{"compound": "Er3PdSn3", "space_group": "C2/m, monoclinic", "method": "r2SCAN meta-GGA", "bulk modulus [GPa]": 82}
{"compound": "wurtzite AlN", "space_group": "P63mc", "system": "Zn on Al's site", "method": "the study of a defect (r2SCAN, against HSE06's band edges, with one trapped carrier's self-interaction removed)", "defect formation energy at mid-gap under the most favorable growth conditions [eV]": 1.13}
{"compound": "AgI", "space_group": "F-43m", "method": "r2SCAN+rVV10", "net magnetic moment μ [μB/atom]": 0.0}
{"compound": "NbRuP", "space_group": "Pnma", "system": "(112) surface", "method": "r2SCAN meta-GGA", "E_surf [J/m2]": 2.2}
{"compound": "HfCd", "space_group": "P4/nmm, tetragonal", "method": "r2SCAN meta-GGA", "atomic volume [A^3/atom]": 21}
{"compound": "Ag2HgSnTe3S", "space_group": "Cm, monoclinic", "system": "(001) slab", "method": "r2SCAN+rVV10", "remark": "may be polar", "E_surf [J/m2]": 0.7}
{"compound": "Cu5Ge", "space_group": "R32, rhombohedral", "system": "(11-20) slab", "method": "DFT (PBEsol)", "E_surf [J/m2]": 1.3}
{"compound": "Zn2GaBi5", "space_group": "Cm", "method": "r2SCAN+rVV10", "E_f [eV/atom]": 0.1}
{"compound": "Rh3SnB", "space_group": "Pm-3m, cubic", "method": "r2SCAN meta-GGA", "E_f [eV/atom]": -0.4}
{"compound": "TaFeSi", "space_group": "Pnma, orthorhombic", "method": "r2SCAN+rVV10", "E_surf for the lowest-energy termination of the most easily formed face [J/m2]": 2.94, "electron work function for the energetically most favorable surface orientation and termination [eV]": 4.48}
{"compound": "zirconium molybdate", "space_group": "C2/c, monoclinic", "system": "(001) slab", "method": "r2SCAN meta-GGA", "E_surf [J/m2]": 0.6}
{"compound": "Zr5TaN6", "space_group": "C2/m, monoclinic", "method": "r2SCAN meta-GGA", "bulk modulus [GPa]": 277}
{"compound": "CsAgO", "space_group": "I4/mmm, tetragonal", "experiment": "volume 26.96 Å³/atom (diffraction)", "method": "r2SCAN meta-GGA", "atomic volume [A^3/atom]": 27}
{"compound": "Ba16Co15CrO48", "space_group": "P-1, triclinic", "method": "r2SCAN+U", "remark": "the magnetic order is undecided", "net magnetic moment μ [μB/atom]": 0.0}
{"compound": "B3 aluminum phosphide", "system": "copper incorporated on the aluminum sublattice (Cu_Al)", "method": "r2SCAN, against HSE06's band edges", "defect emission peak energy [eV]": 0.48, "classical capture barrier [eV]": 0.35}
{"compound": "TiTa4Nb4", "space_group": "I4/mmm, tetragonal", "method": "r2SCAN meta-GGA", "maximum on-site magnetic moment [μ_B]": 0.61, "μ_0M [T]": 0.00, "absolute spin polarisation at the Fermi level [%]": 0.00, "energy change from FM to the most stable non-FM ordering [meV per magnetic atom]": -12}
{"compound": "HfSn11O24", "space_group": "Pmmm, orthorhombic", "method": "HSE06 hybrid DFT", "calculated band gap [eV]": 3.1}
{"compound": "3R-tantalum carbosulfide", "space_group": "R-3m, rhombohedral", "method": "r2SCAN+D4", "atomic volume [A^3/atom]": 16}
{"compound": "Ti2CuSi2", "space_group": "P4/mbm, tetragonal", "method": "r2SCAN meta-GGA", "average energy of a set of vacancies [eV]": 1.50}
{"compound": "SrSmAl3O7", "space_group": "Cmm2, orthorhombic", "method": "r2SCAN meta-GGA", "bulk modulus [GPa]": 120}
{"compound": "Th5Pb4", "space_group": "P63/mcm", "method": "r2SCAN meta-GGA", "G-modulus [GPa]": 42, "modulus of elasticity [GPa]": 106}
{"compound": "Zr2AlN MAX phase", "system": "interstitial boron (B_i)", "method": "r2SCAN meta-GGA", "E_bind (single B interstitial) [eV]": 0.31, "volume change on inserting one B atom [Å³]": -3.1, "difference in total cell magnetic moment (with minus without one interstitial B atom) [μ_B]": 0.00}
{"compound": "TaGa", "space_group": "P4/mmm, tetragonal", "method": "r2SCAN+rVV10", "E_f [eV/atom]": -0.2}
{"compound": "CuPtSbS2", "space_group": "Cmc2_1, orthorhombic", "method": "HSE06+D3", "calculated direct band gap [eV]": 1.20, "calculated E_g^SOC [eV]": 0.54, "D_calc [g/cm^3]": 8.09, "decomposition energy ΔE_d (compound minus competing phases) [meV per atom]": -21}